crystal & symmetry & case & method & result & experimental value \\
\hline
GaAlNAs & P3m1 & - & PBE & cell length a 3.619 Å; lattice constant c 6.035 Å; mass density 4.503 g/cm3; mean nearest-neighbor separation 2.077 Å; shortest interatomic contact 1.888 Å & - \\
WS$_{2}$ & - & P incorporated on the S sublattice (PS) in a sheet, site fraction 1/24 & PBE & cell length a 3.194 Å; geometric thickness (center to center of the outermost atoms) 3.192 Å; ⟨d$_{NN}$⟩ (dopant site, 3-fold coordination) 2.445 Å; ΔA$_{atom}$/A$_{atom}$ 0.493 % & - \\
HfMoN$_{2}$ & P$\bar{6}$m2 & C incorporated on the N sublattice (CN), 12.5% C substitution & PBE & cell length a 3.009 Å; lattice constant c 5.566 Å; ⟨d$_{NN}$⟩ (dopant site, 6-fold coordination) 2.215 Å; relative change in mean atomic volume 0.360 % & - \\
CaHF & F-43m & - & PBE & cell length a 5.472 Å; mass density 2.436 g/cm3; mean nearest-neighbor separation 2.369 Å; shortest interatomic contact 2.369 Å & - \\
KLaTi$_{2}$O$_{6}$ & P4/mmm & Hf incorporated on the La sublattice (HfLa), site fraction 1/4 & r²SCAN & cell length a 3.907 Å; lattice constant c 7.727 Å; ⟨d$_{NN}$⟩ (dopant site, 12-fold coordination) 2.573 Å; relative change in mean atomic volume -1.392 % & - \\
Sn$_{4}$S$_{5}$Se$_{3}$ & P3m1 & - & PBE+D3(BJ) & cell length a 7.463 Å; lattice constant c 5.890 Å; mass density 5.097 g/cm3; mean nearest-neighbor separation 2.623 Å; average interlayer spacing 5.890 Å & - \\
Ga$_{4}$Al$_{3}$As$_{7}$ & Cm & Si incorporated on the Al sublattice (SiAl) (site 2 of 3), site fraction 1/6 & PBE & cell length a 17.69 Å; lattice constant b 4.092 Å; lattice constant c 9.976 Å; ⟨d$_{NN}$⟩ (dopant site, 4-fold coordination) 2.449 Å; relative change in mean atomic volume 0.512 % & - \\
Ga3Al2P4As & Cm & - & PBEsol & cell length a 12.89 Å; lattice constant b 3.887 Å; lattice constant c 9.514 Å; mass density 3.700 g/cm3; mean nearest-neighbor separation 2.367 Å; β (conventional cell) 119.5 deg & - \\
Zr$_{4}$PtPd$_{3}$Si$_{4}$ & Pm & - & PBE & cell length a 6.658 Å; lattice constant b 3.909 Å; lattice constant c 7.646 Å & - \\
WMo3S6Se2 & P3m1 & - & PBE+D3(BJ) & cell length a 3.180 Å; lattice constant c 24.53 Å & - \\
CrN & I4/mmm & S incorporated on the N sublattice (SN), site fraction 1/16 & PBE & cell length a 2.961 Å; lattice constant c 4.162 Å; ⟨d$_{NN}$⟩ (dopant site, 6-fold coordination) 2.297 Å; relative change in mean atomic volume 3.158 % & - \\
Nb2CAl & R-3m & Ga substituting for Al, 14.3% Ga & r²SCAN & cell length a 3.120 Å; lattice constant c 21.04 Å; ⟨d$_{NN}$⟩ (dopant site, 12-fold coordination) 3.048 Å; relative change in mean atomic volume -0.122 % & - \\
CoB & Pnma & - & PBEsol & cell length a 5.078 Å; lattice constant b 3.051 Å; lattice constant c 3.882 Å; mass density 7.702 g/cm3; mean nearest-neighbor separation 1.952 Å; average distance d$_{avg}$ from Co to the 7 nearest atoms 2.090 Å & a = 5.25, b = 3.042, c = 3.956 Å (powder X-ray diffraction, on the paper's own axes), density = 7.25 g/cm³ (291 K) \\
HfTa2C3 & P-3m1 & - & PBE & cell length a 3.205 Å; lattice constant c 7.847 Å & - \\
rhombohedral BaTiO$_{3}$ & - & Sb incorporated on the Ti sublattice (SbTi), site fraction 1/7 & PBEsol & cell length a 5.658 Å; lattice constant c 6.934 Å; ⟨d$_{NN}$⟩ (dopant site, 3-fold coordination) 2.003 Å; relative change in mean atomic volume 0.187 % & - \\
HgZn$_{5}$S$_{3}$Se$_{3}$ & P3m1 & As incorporated on the S sublattice (AsS) (next to 3 Hg and 1 Zn), site fraction 1/9 & PBE & cell length a 4.010 Å; lattice constant c 19.90 Å; ⟨d$_{NN}$⟩ (dopant site, 4-fold coordination) 2.521 Å; relative change in mean atomic volume 0.580 % & - \\
blue gold (AuIn$_{2}$) & - & - & PBEsol & cell length a 6.537 Å; mass density 10.14 g/cm3; mean nearest-neighbor separation 2.830 Å; shortest interatomic contact 2.830 Å & a = 6.515 Å (fluorite type), density = 10.3 g/cm³ \\
GaSc$_{4}$Al$_{2}$N$_{7}$ & I4mm & - & PBE & cell length a 3.129 Å; lattice constant c 30.18 Å & - \\
Ti2Sn2S5Te3 & Pm & - & PBE+D3(BJ) & cell length a 6.491 Å; lattice constant b 3.622 Å; lattice constant c 12.12 Å; β (conventional cell) 90.22 deg & - \\
Ga$_{3}$As$_{2}$Sb & P3m1 & Sn incorporated on the Sb sublattice (SnSb) (site 1 of 2), site fraction 1/6 & PBE & cell length a 4.172 Å; lattice constant c 20.67 Å; ⟨d$_{NN}$⟩ (dopant site, 4-fold coordination) 2.607 Å; relative change in mean atomic volume -0.053 % & - \\
K2NaAlF6 & Fm-3m & Ca substituting for Na, 1 in 4 & r²SCAN & cell length a 8.203 Å; ⟨d$_{NN}$⟩ (dopant site, 6-fold coordination) 2.251 Å; relative change in mean atomic volume 5.029 % & - \\
WMo$_{3}$Ge$_{4}$Si$_{4}$ & P4mm & Bi incorporated on the Si sublattice (BiSi) (next to 3 Ge, 3 Mo, 2 Si and 2 W), site fraction 1/8 & PBE & cell length a 4.701 Å; lattice constant c 8.214 Å; ⟨d$_{NN}$⟩ (dopant site, 10-fold coordination) 2.810 Å; relative change in mean atomic volume 4.237 % & - \\
Sr$_{2}$HfZrO$_{6}$ & P2$_{1}$/c & - & PBE & cell length a 8.243 Å; lattice constant b 5.816 Å; lattice constant c 5.860 Å; mass density 6.394 g/cm3; mean nearest-neighbor separation 2.191 Å; β (conventional cell) 90.00 deg & - \\
Fe2P-type Pd$_{2}$Ge & - & - & PBEsol & cell length a 6.670 Å; lattice constant c 3.444 Å; mass density 10.72 g/cm3; mean nearest-neighbor separation 2.520 Å; average distance d$_{avg}$ from Ge to the 9 nearest atoms 2.583 Å & a = 6.712, c = 3.408 Å (Fe2P type), density = 10.69 g/cm³ (Fe2P type, X-ray density) \\